cotunnite-type CaH2 / AM05 / mean atomic volume: 11.5 Å³/atom [experimental value: volume = 12.23 Å³/atom (293 K, diffraction)]